HfVN2 (P-6m2, No. 187)
functional: r2SCAN meta-GGA
mean density of states in a window of roughly ±0.2 eV centred on EF: 0.441 states/eV per atom
mean Fermi velocity ⟨vF⟩: 3.258 10⁵ m/s

SnGe2 (P3m1)
functional: PBE+SOC
remark: doubtful: it includes the strain energy of another functional's geometry
E_form: 0.08 eV atom⁻¹

SiO2 (I41/amd)
functional: DFT (PBEsol)
average volume per atom: 8.7 A^3/atom
measured: SiO2 (P3121): volume 12.62 Å³/atom (diffraction)

ScPb2TaO6 (Pmm2, No. 25), under biaxial strain of +1% in the (001) plane
functional: DFT (PBEsol)
average volume per atom: 13.7 A^3/atom

GaP (R-3m, No. 166), under biaxial strain of +1.2% in the (0001) plane
functional: DFT (PBE)
strain energy: 3.020 meV atom⁻¹
mean in-plane stress (negative in compression): 1.908 GPa

Al2PSb (P4/mmm)
functional: WC
mean density of states in a window of roughly ±0.2 eV centred on EF: 0.477 states/eV per atom

NiO (P63/mmc)
functional: DFT (PBEsol)
mean density of states in a window of roughly ±0.2 eV centred on EF: 1.034 states/eV per atom
mean Fermi velocity ⟨vF⟩: 3.054 10⁵ m/s
spin polarization P close to the Fermi level: -16.66 %
largest single-site spin moment (m_max): 0.271 μ_B
measured: NiO (Fm-3m): ordered moment 1.77 μB (for Ni)

ordered NaMg0.5Zn0.5 (P6_3/mmc, No. 194)
functional: DFT-LDA
mean density of states in a window of roughly ±0.2 eV centred on EF: 0.487 states/eV per atom
isotropic shear modulus μ (Hill approximation): 7.56 GPa
polycrystalline Young's modulus (Hill): 20.46 GPa
stiffness matrix element C11: 37.05 GPa
stiffness matrix element C12: 23.93 GPa
stiffness matrix element C13: 15.64 GPa